Simulation summary

NbWS3Se (C2/m), (100) plane strained biaxially by +1.5% / PBE+D3(BJ) / longest Se bond length in the first coordination shell: 2.584 Å / relative change in the (100) interplanar spacing: -0.367 %
ScNb3 (P2/m), uniaxially strained by -3% along [100] / GGA-PBE (remark: doubtful) / strain energy: 4.245 meV/atom
lonsdaleite Si / GFN1-xTB (tight binding) / V/N: 22.0 A^3/atom; vs experiment: Si (Fd-3m): volume = 20.02 Å³/atom (298 K, diffraction)
Pb2HfNbO6 (P4/mmm) / SCAN / density of electronic states g(E) within roughly 0.2 eV on either side of the Fermi level: 0.378 states/eV per atom